DFT results

crystal & space group & theory & result & lab value \\
\hline
trigonal ScGe2BiSe5 & P3m1 & rev-vdW-DF2 & lattice parameter a 3.905 angstrom; unit-cell parameter c 17.14 angstrom; ρ 5.827 g cm⁻³; average nearest-neighbor distance ⟨dNN⟩ 2.695 angstrom; minimum distance from Bi to its nearest neighbors 2.835 angstrom; d_max from Bi to its first coordination shell 3.158 angstrom & - \\
BaMnO3 & P63cm & DFT-PBEsol & lattice parameter a 9.834 angstrom; unit-cell parameter c 4.892 angstrom; ρ 5.843 g cm⁻³; average nearest-neighbor distance ⟨dNN⟩ 2.072 angstrom; minimum distance from Ba to its nearest neighbors 2.778 angstrom; d_max from Ba to its first coordination shell 2.871 angstrom & a = 9.847, c = 4.808 Å (diffraction); BaMnO3 (β, hexagonal, P63/mmc): density = 6.07 g/cm³ (pycnometry) \\
rock-salt ScAs & - & DFT-PBE & lattice parameter a 5.488 angstrom; ρ 4.817 g cm⁻³; average nearest-neighbor distance ⟨dNN⟩ 2.744 angstrom; minimum distance from As to its nearest neighbors 2.744 angstrom; d_max from As to its first coordination shell 2.744 angstrom & a = 5.487 Å (NaCl type) \\
orthorhombic ScTaO4 & Cmmm & DFT-PBEsol & lattice parameter a 6.660 angstrom; unit-cell parameter b 6.852 angstrom; unit-cell parameter c 3.112 angstrom; ρ 6.780 g cm⁻³; average nearest-neighbor distance ⟨dNN⟩ 1.997 angstrom; minimum distance from Ta to its nearest neighbors 1.959 angstrom & - \\